{"formula": "CrFeBAs", "sg": "Pmn2₁", "xc": "PBE", "mean atomic volume [Å^3/atom]": 11.4}
{"formula": "PbSnS₂", "sg": "Imma", "xc": "r2SCAN+SOC", "remark": "doubtful: it includes the strain energy of another functional's geometry", "formation enthalpy [eV per atom]": -0.48}
{"formula": "spinel ZnGa₂O₄", "xc": "SevenNet-0 (machine-learned potential)", "G_VRH [GPa]": 63.54, "Young's modulus (Voigt–Reuss–Hill average) [GPa]": 168.9, "elastic modulus C11 [GPa]": 214.7, "elastic modulus C12 [GPa]": 140.2, "elastic modulus C44 [GPa]": 90.84, "Poisson's ratio (Hill)": 0.329, "experiment": "Young's modulus 227 GPa (polycrystal)"}
{"formula": "CsAg₂I₃", "sg": "Cmcm", "xc": "PBEsol", "length of lattice vector a [Å]": 11.32, "b-axis length [Å]": 13.96, "lattice constant c [Å]": 5.851, "theoretical density [g/cm^3]": 5.240, "average nearest-neighbor distance [Å]": 2.978}
{"formula": "GaAl2P3", "sg": "I-4m2", "case": "+2% biaxial strain in the (100) plane", "xc": "LDA", "mean atomic volume [Å^3/atom]": 20.7}
{"formula": "Hf2ZrNbO8", "sg": "Amm2", "case": "+1.5% uniaxial strain along [100], other dimensions held", "xc": "PBEsol", "E_strain [meV per atom]": 2.786, "uniaxial stress σ (positive in tension) [GPa]": 5.876}
{"formula": "Li₂TaSbO₆", "sg": "R3̄", "xc": "SevenNet-0 (machine-learned potential)", "elastic modulus C44 [GPa]": 105.9, "Poisson's ratio (Hill)": 0.232, "polycrystalline longitudinal sound velocity [km s⁻¹]": 6.378, "shear sound speed (polycrystalline) [km s⁻¹]": 3.768, "Debye temperature derived from elastic moduli [K]": 561.7}
{"formula": "ZnSiN₂", "sg": "P6̄m2", "xc": "vdW-DF", "remark": "without LO-TO splitting", "highest optical phonon frequency at Γ [cm^-1]": 689}
{"formula": "ordered W₀.₈Mo₀.₂N", "sg": "Amm2", "case": "+1% strain applied along the [010] axis", "xc": "CHGNet 0.3.0 (machine-learned potential)", "E_strain [meV per atom]": 0.698, "uniaxial stress σ (positive in tension) [GPa]": 2.219}
{"formula": "Pt3Pb2TeS", "sg": "R3m", "xc": "PBEsol", "remark": "doubtful", "N(E) within ~0.2 eV of EF [states/eV per atom]": 0.287}
{"formula": "NiCu₄", "sg": "R3̄m", "case": "+1.2% strain applied along the [0001] axis", "xc": "PBEsol", "mean atomic volume [Å^3/atom]": 11.1}
{"formula": "B2 CoFe", "sg": "Pm-3m", "xc": "MACE-MPA-0 (machine-learned potential)", "G_VRH [GPa]": 111.7, "Young's modulus (Voigt–Reuss–Hill average) [GPa]": 285.1, "elastic modulus C11 [GPa]": 311.9, "elastic modulus C12 [GPa]": 162.3, "elastic modulus C44 [GPa]": 146.2, "Poisson's ratio (Hill)": 0.276}
{"formula": "CoAuCu₂Sn₄", "sg": "P3m1", "case": "-3% strain applied along the [112̄0] axis", "xc": "PET-OMat-S (machine-learned potential)", "E_strain [meV per atom]": 2.728, "uniaxial stress σ (positive in tension) [GPa]": -1.361}
{"formula": "tetragonal ZrOS", "sg": "P4/nmm", "case": "+2% uniaxial strain along [110]", "xc": "PBEsol", "calculated minimum direct band gap [eV]": 0.658}
{"formula": "ordered Mg₀.₅Cd₀.₅Ge₀.₅Si₀.₅O₃", "sg": "R3", "case": "under biaxial strain of -1.5% in the (0001) plane", "xc": "PBEsol", "conduction-band effective mass [m_e]": 0.31}
{"formula": "Zn2SiGeP4", "sg": "Pc", "case": "+1.2% biaxial strain in the (010) plane", "xc": "r2SCAN", "distance from Ge to its farthest first-shell neighbor [Å]": 2.365, "strain component in the direction normal to (010) [%]": -0.609}
{"formula": "MnZnO₂", "sg": "P3m1", "case": "+1.6% strain applied along the [11̄00] axis", "xc": "rigid-ion Morse (force field)", "remark": "not the ground state", "E_strain [meV per atom]": 0.740, "uniaxial stress σ (positive in tension) [GPa]": 1.168}
{"formula": "cubic Y₂O₃", "case": "under biaxial strain of -0.5% in the (001) plane", "xc": "PBE", "theoretical density [g/cm^3]": 4.980, "average nearest-neighbor distance [Å]": 2.258, "distance from oxygen to the closest atom in its first coordination shell [Å]": 2.254, "distance from O to its farthest first-shell neighbor [Å]": 2.345, "strain component in the direction normal to (001) [%]": 0.486, "experiment": "unstrained Y2O3 (Ia-3): density 5.01 g/cm³ (theoretical density)"}
{"formula": "PbSnO₂", "sg": "Pma2", "case": "under biaxial strain of -1% in the (001) plane", "xc": "rev-vdW-DF2", "length of lattice vector a [Å]": 4.567, "b-axis length [Å]": 5.508, "lattice constant c [Å]": 5.876, "theoretical density [g/cm^3]": 8.041, "average nearest-neighbor distance [Å]": 2.171, "distance from tin to the closest atom in its first coordination shell [Å]": 2.114}
{"formula": "high quartz (SiO₂)", "case": "+3% strain applied along the [0001] axis", "xc": "TPSS", "remark": "doubtful", "hole effective mass (harmonic mean over directions) [m_e]": 2.216}
{"formula": "ordered BaHf₀.₅Ti₀.₅O₃", "sg": "Fm3̄m", "xc": "HSE06", "remark": "doubtful: it includes the strain energy of another functional's geometry", "energy relative to the Pmm2 ordering [meV per atom]": -1.526}
{"formula": "VB", "sg": "Fm3̄m", "xc": "PBE", "elastic modulus C44 [GPa]": 100.9, "Poisson's ratio (Hill)": 0.245, "polycrystalline longitudinal sound velocity [km s⁻¹]": 8.998, "shear sound speed (polycrystalline) [km s⁻¹]": 5.226, "Debye temperature derived from elastic moduli [K]": 806.7}
{"formula": "alpha-CsCl", "case": "under biaxial strain of -1.5% in the (001) plane", "xc": "PBEsol", "remark": "without LO-TO splitting", "highest optical phonon frequency at Γ [cm^-1]": 101, "experiment": "CsCl (Pm-3m): highest zone-centre phonon 101 cm⁻¹ (film, far-infrared transmission)"}
{"formula": "CuO", "sg": "P42/mmc", "case": "-4.5% biaxial strain in the (001) plane", "xc": "PBE", "remark": "doubtful", "E_strain [meV per atom]": 32.10, "mean in-plane normal stress in the tension-positive convention [GPa]": -9.518}
{"formula": "Sc₂InN₃", "sg": "P3̄m1", "case": "under biaxial strain of +1.2% in the (0001) plane", "xc": "PBE", "remark": "without LO-TO splitting", "highest optical phonon frequency at Γ [cm^-1]": 590}
{"formula": "TiSi₂O₆", "sg": "C222", "xc": "PBE", "wavenumber of the lowest-lying optical phonon at the Brillouin zone centre (negative if imaginary) [cm^-1]": -48.42, "average electronic part of the relative permittivity": 2.759}
{"formula": "ordered BiAsSe₁.₅Te₀.₅S", "case": "2D sheet, at the lattice parameters of Bi₂Sb₂Se₃TeS₂", "xc": "PBEsol", "E_vac − E_VBM [eV]": 5.65}
{"formula": "RbVMnO₆", "sg": "Imma", "case": "+2.25% biaxial strain parallel to (100), zero out-of-plane strain", "xc": "LDA", "average nearest-neighbor distance [Å]": 1.947, "distance from manganese to the closest atom in its first coordination shell [Å]": 1.767, "distance from Mn to its farthest first-shell neighbor [Å]": 1.803}
{"formula": "Bi₃SbTe₆", "sg": "Cm", "case": "+2% biaxial strain parallel to (100), zero out-of-plane strain", "xc": "PBE+D3(BJ)", "E_strain [meV per atom]": 7.421, "mean in-plane normal stress in the tension-positive convention [GPa]": 1.724}
{"formula": "NaAgSe", "sg": "I4/mmm", "xc": "HSE06@PBE", "calculated energy gap [eV]": 2.43}
{"formula": "1T-TiSe₂", "sg": "P3̄m1", "case": "1.5 GPa", "xc": "optB88-vdW", "mean atomic volume [Å^3/atom]": 21.8, "experiment": "TiSe2 (P-3m1) at ambient pressure: volume 21.80 Å³/atom (diffraction)"}
{"formula": "ZrCo₆Ge₃Si₃", "sg": "P6̄m2", "case": "6 GPa", "xc": "r2SCAN", "length of lattice vector a [Å]": 4.890, "lattice constant c [Å]": 7.554, "theoretical density [g/cm^3]": 7.930, "average nearest-neighbor distance [Å]": 2.360}